First-principles data

Calculations on ScInAl2N4 [I-4] (-1% biaxial strain in the (001) plane) with DFT-LDA yield an average volume per atom of 12.1 Å3/atom.

With WC, we obtain for WC-type vanadium carbide an average volume per atom of 9.2 Å3/atom. When VC (Fm-3m) is measured, the volume is 9.14 Å³/atom (diffraction).

Calculations on BaMg2P2 [P-3m1] with PET-OMat-S+D3(BJ) (machine-learned potential) yield an average volume per atom of 24.5 Å3/atom.

With MACE-MPA-0 (machine-learned potential), we obtain for Pb2TiNbO6 [P4/mmm] (-0.75% biaxial strain in the (001) plane) an average volume per atom of 13.2 Å3/atom.

With r2SCAN meta-GGA, we obtain for rutile (titanium dioxide) (+1% biaxial strain in the (001) plane) an average volume per atom of 10.5 Å3/atom. In experiments on unstrained TiO2 (P42/mnm), the volume is 10.38 Å³/atom (diffraction).

With GGA-PBE, we obtain for strontium titanate [P4mm] an average volume per atom of 12.4 Å3/atom. Experiment gives SrTiO3 (Pm-3m) a volume of 11.85 Å³/atom (diffraction).

With GGA-PBEsol, we obtain for Sc2InN3 [Immm] (-2.4% biaxial strain in the (001) plane) an average volume per atom of 11.3 Å3/atom.

Calculations on Ga5As3Sb2 [R3m] (+2.4% biaxial strain in the (11-20) plane) with r2SCAN meta-GGA yield an average volume per atom of 26.1 Å3/atom.

Calculations on As3Fe2AlO9 [Cmmm] with PET-OMat-S (machine-learned potential) (remark: doubtful: it relaxed to a cell whose proportions differ from the given one's by over 8%) yield an average volume per atom of 11.6 Å3/atom.

With GGA-PBEsol, we obtain for Pt2GeSi [Pmc21] (+1.5% uniaxial strain along [010]) an average volume per atom of 15.8 Å3/atom.

With GGA-PBE, we obtain for Cd4Te3Se [P-43m] an average volume per atom of 34.6 Å3/atom.

Calculations on ScLuO3 [P3m1] with MACE-MPA-0 (machine-learned potential) yield an average volume per atom of 12.0 Å3/atom.